Q: What does AM05 give for alpha-As2Te3 (C2/m, monoclinic)?
A: The isotropic shear modulus is 16.5 GPa, the isotropic Young's modulus is 38.9 GPa, the isotropic Poisson's ratio is 0.181, the elastic constant C11 is 25.7 GPa, the elastic constant C12 is 5.5 GPa and the elastic constant C13 is 3.7 GPa.

Experiment gives MgSiO3 (R-3) a shear modulus of 132 GPa (akimotoite), a Poisson's ratio of 0.24 (akimotoite), a C11 of 472 GPa (ilmenite, single crystal), a C12 of 153 GPa (single crystal, Brillouin spectroscopy at room conditions) and a C13 of 70 GPa (ilmenite structure, 298 K). Experiment gives MgSiO3 (phase not stated) a Young's modulus of 90 GPa (ceramic).
Q: What does SCAN give for akimotoite (MgSiO3)?
A: The isotropic shear modulus is 138 GPa, the isotropic Young's modulus is 341 GPa, the isotropic Poisson's ratio is 0.237, the elastic constant C11 is 472 GPa, the elastic constant C12 is 154 GPa and the elastic constant C13 is 83.8 GPa.